First-principles data

C15 CaAl2 (Fd-3m) by PBEsol => incompressibility 59 GPa; vs measured: bulk modulus = 47 GPa
intermetallic TaWCo4 (F-43m), NM calculation by r²SCAN+rVV10 (remark: doubtful: it includes the strain energy of another functional's geometry) => relative energy (reference: run with ferromagnetic initial moments) 156.8 meV per Co atom
K2PdC2 (potassium palladium carbide) (P-3m1), -1.2% uniaxial strain parallel to [0001] by PBE (remark: without LO-TO splitting) => maximum zone-center phonon frequency (no LO-TO splitting) 1868 cm^-1; vs measured: unstrained K2PdC2 (P-3m1): highest zone-centre phonon = 1850 cm⁻¹ (powder, Raman)
NaLaTi2O6 (P4/mmm), +2% biaxial strain in the (110) plane, other dimensions held by PBE => elastic strain energy 11.37 meV/atom, mean biaxial stress (tension positive) 7.726 GPa
Al2AsSb (P-4m2), -3% uniaxial strain along [100], other dimensions held by HSE06 => computed lowest direct bandgap 1.204 eV
Pb2TiSnO6 (lead titanium tin oxide) (P4/mmm) by SevenNet-0 (machine-learned potential) (remark: without LO-TO splitting) => maximum zone-center phonon frequency (no LO-TO splitting) 715 cm^-1
cubic rubidium tribromoplumbate (Pm-3m) by r2SCAN => lowest optical phonon frequency at Γ (imaginary shown as negative) -30.59 cm^-1
LiCuF2 (lithium copper fluoride) (P4/mmm) by r²SCAN+D3(BJ) (remark: doubtful) => DOS near EF (about ±0.2 eV) 0.104 states/eV per atom
LaCo2B2 (I4/mmm), +1.6% biaxial strain in the (001) plane by r2SCAN => DOS near EF (about ±0.2 eV) 0.407 states/eV per atom, elastic strain energy 7.007 meV/atom, mean biaxial stress (tension positive) 5.257 GPa
PdPtGe2 (palladium platinum germanide) (Pmm2), using the PdNiGe2 cell parameters by PBEsol => ⟨dNN⟩ 2.514 Å, average distance from the Pt site to its 10 nearest neighbors 2.663 Å
HfTaSi2O8 (C2/m) by r²SCAN+D3(BJ) => DOS near EF (about ±0.4 eV) 0.085 states/eV per atom
MgZn2Te3 (P3m1) by PBE0 => computed E_gap 2.79 eV
NbWGe2Si2 (Cm), (001) plane strained biaxially by +2% by r2SCAN => DOS near EF (about ±0.2 eV) 0.248 states/eV per atom
NaY2FeO6 (R-3), +3% uniaxial strain along [0001], other dimensions held by LDA => largest local magnetic moment (spin contribution) 2.506 Bohr magnetons
CrFeNb2O8 (chromium iron niobium oxide) (Imm2) by PBE+U => formation energy -2.60 eV atom⁻¹
LaMn2Ge2 (lanthanum manganese germanide) (I4/mmm), ferromagnetic by PBEsol => magnetic moment 0.76 μB/atom; vs measured: LaMn2Ge2 (I4/mmm): saturation moment per atom = 0.62 μB (single crystal, 0 K, magnetization)
Ba2ZrPbO6 (barium zirconium lead oxide) (Fm-3m), +1.5% equibiaxial strain in (111), other strain components zero by r2SCAN => ⟨dNN⟩ 2.292 Å, shortest center-to-vertex distance in the Ba coordination polyhedron 3.013 Å, longest Ba–neighbour distance in the first coordination sphere 3.047 Å
CdZn3O4 (cadmium zinc oxide) (Pm), (001) plane strained biaxially by +1.5% by r2SCAN (remark: doubtful: it includes the strain energy of another functional's geometry) => elastic strain energy 10.01 meV/atom
LuAuGe (lutetium gold germanide) (P6_3mc), -0.5% uniaxial strain parallel to [0001] by PBEsol (remark: doubtful) => DOS near EF (about ±0.2 eV) 0.155 states/eV per atom
LuYO3 (lutetium yttrium oxide) (P6_3/mmc) by SCAN (remark: doubtful) => mh* (harmonic average over directions) 1.129 m_0
fluorite-type CoSi2 (Fm-3m), +4.5% shear strain between [001] and [110] by PBE => ⟨dNN⟩ 2.301 Å, shortest center-to-vertex distance in the Co coordination polyhedron 2.301 Å, longest Co–neighbour distance in the first coordination sphere 2.339 Å
Ni6In2BiSb (nickel indium bismuth antimonide) (Pmm2), (100) plane strained biaxially by -1% by PBEsol => DOS near EF (about ±0.2 eV) 0.570 states/eV per atom, elastic strain energy 1.953 meV/atom, mean biaxial stress (tension positive) -2.105 GPa
CrTaNbC3 (Amm2), no spin by PBE => computed E_gap 0.00 eV
MnNi3 (Pm-3m), +1.6% biaxial strain in the (110) plane by LDA => computed E_gap 0.00 eV; vs measured: unstrained MnNi3 (ordered fcc, Pm-3m): band gap = 0 eV (metallic, no gap)
Ta3Mo3Al2C4 (tantalum molybdenum aluminum carbide) (P3m1) by PBEsol => volume per atom 12.6 Å^3/atom
TiIrO4 (I-4m2), +2% uniaxial strain along [110] by CHGNet 0.3.0 (machine-learned potential) => volume per atom 12.1 Å^3/atom
intermetallic CoNiSn2 (Pmm2) by rVV10 => DOS near EF (about ±0.2 eV) 0.577 states/eV per atom, mean Fermi velocity ⟨vF⟩ 3.059 10⁵ m/s, spin polarisation near the Fermi level -49.72 %, largest local magnetic moment (spin contribution) 0.478 Bohr magnetons
MgZnO2 (magnesium zinc oxide) (P3m1) by PBE (remark: without LO-TO splitting) => maximum zone-center phonon frequency (no LO-TO splitting) 516 cm^-1
NaLiCl2 (sodium lithium chloride) (P4/mmm), (001) plane strained biaxially by -1.5% by PBE => a-axis length 3.805 Å, lattice parameter c 5.509 Å, D_calc 2.099 g/cm^3, ⟨dNN⟩ 2.691 Å, shortest center-to-vertex distance in the Li coordination polyhedron 2.691 Å, longest Li–neighbour distance in the first coordination sphere 2.755 Å
K2LaYTe4 (potassium lanthanum yttrium telluride) (C2/m) by PBE => formation energy -1.47 eV atom⁻¹
Ge2Bi2Te5 (Cm) by PBEsol (remark: doubtful: the gap is so narrow that the bands may be inverted) => effective mass of electrons 0.14 m_0
intermetallic Fe4Co3Ni (I4/mmm), (100) plane strained biaxially by +1.2% by PBE => lattice parameter c 11.47 Å, D_calc 8.138 g/cm^3, ⟨dNN⟩ 2.456 Å, shortest center-to-vertex distance in the Co coordination polyhedron 2.450 Å, longest Co–neighbour distance in the first coordination sphere 2.502 Å, (100) out-of-plane strain -0.931 %